We ran DFT (PBEsol) on Hf4RhZn (P4/mmm) (+3% biaxial strain in the (001) plane) and found that its cell volume per atom is 19.1 Å³ per atom.
When K2TeS3 (Cc) is calculated with r2SCAN meta-GGA, the cell volume per atom is 31.6 Å³ per atom. When K2TeS3 (P21/c) is measured, the volume is 31.75 Å³/atom (293 K, diffraction).
When InBN2 (P-4m2) ((110) biaxial strain, ε = -0.75%) is calculated with PET-MAD-S 1.6 (machine-learned potential), the cell volume per atom is 9.9 Å³ per atom.
We ran HSE06 hybrid DFT on Heusler TiRu2Sn (Fm-3m) and found that its cell volume per atom is 15.1 Å³ per atom.